Cs₂LiRhCl₆ (P-3m1)
functional: r2SCAN
calculated smallest direct gap: 2.146 eV

2H-tungsten diselenide, +2.25% shear strain between [1-100] and [11-20]
functional: DD-RSH-CAM+SOC
calculated smallest direct gap: 1.782 eV
observed: unstrained WSe2 (2H, P63/mmc): smallest direct gap 1.73 eV

InGa₂BPN₃ (Cm)
functional: HISS
calculated smallest direct gap: 1.299 eV
hole mass (harmonic mean over directions): 0.307 m_e

layered lithium niobite, +2.4% biaxial strain in the (11-20) plane, other dimensions held
functional: r2SCANh
calculated smallest direct gap: 2.180 eV

monoclinic cobalt diarsenide
functional: PBEsol
remark: doubtful: the gap is so narrow that the bands may be crossed or inverted
calculated smallest direct gap: 0.233 eV
observed: band gap 0.35 eV (thermal gap, approximate)

HfSnPt₂Se₈ (P2/m)
functional: rVV10
remark: doubtful: the gap is so narrow that the bands may be crossed or inverted
calculated smallest direct gap: 0.400 eV

InGa2AlSb4 (P-42m)
functional: CAM-B3LYP
calculated smallest direct gap: 2.856 eV

NaAlH4 (Cmcm), on the lattice of NaGaH4
functional: HSE06
calculated smallest direct gap: 6.195 eV

Mg₂Cd₃SeTe₄ (R3m), +0.8% biaxial strain in the (10-10) plane
functional: HSE06
calculated smallest direct gap: 1.420 eV
energy relative to the unstrained cell: 0.825 meV/atom
mean in-plane stress, positive in tension: 0.494 GPa

MgHfSiO5 (Cc), at 8 GPa
functional: HSE06
calculated smallest direct gap: 6.308 eV

NaZnAsO4 (I-4)
functional: HSE06
calculated smallest direct gap: 5.275 eV

Sr₂SSe (P4/mmm)
functional: SCAN0
calculated smallest direct gap: 4.205 eV

Ga3PAs2 (I-4m2), -1.2% biaxial strain in the (001) plane
functional: r2SCAN
calculated smallest direct gap: 1.422 eV

YGa₂AlN₄ (I-4), on the lattice of ScGa2AlN4
functional: DD-RSH-CAM
calculated smallest direct gap: 4.652 eV

BaSrTe₂ (P4/mmm)
functional: PBEsol
calculated smallest direct gap: 1.481 eV

KTaO₃ (KTO) (Pm-3m), +5.4% shear strain between [001] and [110]
functional: HSE06
calculated smallest direct gap: 3.931 eV
observed: unstrained KTaO3 (Pm-3m): smallest direct gap 4.35 eV (single crystal, spectroscopic ellipsometry)

BaTa₂O₆ (barium metatantalate) (P-31m), +3% biaxial strain in the (11-20) plane
functional: HSE06
calculated smallest direct gap: 6.038 eV
observed: unstrained BaTa2O6 (tetragonal, P4/mbm): band gap 3.8 eV

Ti4Ni4In2BiSb (I-4), -1.5% biaxial strain in the (001) plane
functional: HSEsol
calculated smallest direct gap: 0.570 eV
energy relative to the unstrained cell: 6.652 meV/atom
mean in-plane stress, positive in tension: -4.321 GPa

paratellurite (tellurium dioxide), +1.2% uniaxial strain along [100]
functional: TASK
calculated smallest direct gap: 4.147 eV
observed: unstrained TeO2 (alpha-TeO2 (paratellurite), P41212): smallest direct gap 3.79 eV (powder, diffuse reflectance spectroscopy)

HgZnTe₂ (Pmc2₁)
functional: HSE06
calculated smallest direct gap: 0.966 eV

Al₂SiS (I-42d), -2% uniaxial strain along [100]
functional: WC
calculated smallest direct gap: 1.385 eV

TiRuTe (F-43m), on the lattice of TiFeTe
functional: HSE06
calculated smallest direct gap: 2.518 eV

Ca₂Zn₂SeTe₃ (Cm)
functional: DD-r2SCANH
calculated smallest direct gap: 2.218 eV

MgGeSe₂ (R-3m)
functional: revPBE0
calculated smallest direct gap: 2.171 eV

Cs₂NaInH₆ (Fm-3m), at 1.5 GPa
functional: PBEsol+D3(BJ)-ATM
calculated smallest direct gap: 1.851 eV

HgTe (P3221)
functional: sX-LDA
calculated smallest direct gap: 1.028 eV
observed: HgTe (F-43m): band gap 0.0 eV (300 K)

MgCd2Te3 (Cmc21), on the lattice of MgHg2Te3
functional: r2SCAN+D4
calculated smallest direct gap: 1.857 eV

ZrGeO₄ (zirconium germanate) (Cmmm), -0.75% biaxial strain in the (001) plane
functional: HSE06
calculated smallest direct gap: 3.163 eV
energy relative to the unstrained cell: 1.681 meV/atom
mean in-plane stress, positive in tension: -3.042 GPa

SiSn (Pmma)
functional: HSE06
calculated smallest direct gap: 0.199 eV

WSCl₄ (tungsten thiotetrachloride) (P-1), at 1 GPa
functional: MVS
calculated smallest direct gap: 2.177 eV

MgHgZn₂Te₄ (I-42m)
functional: AK13
calculated smallest direct gap: 1.940 eV

In₃Ga₅P₂As₆ (R3m), +3.6% shear strain between [1-100] and [0001]
functional: GAM
remark: doubtful: the gap is so narrow that the bands may be crossed or inverted
calculated smallest direct gap: 0.096 eV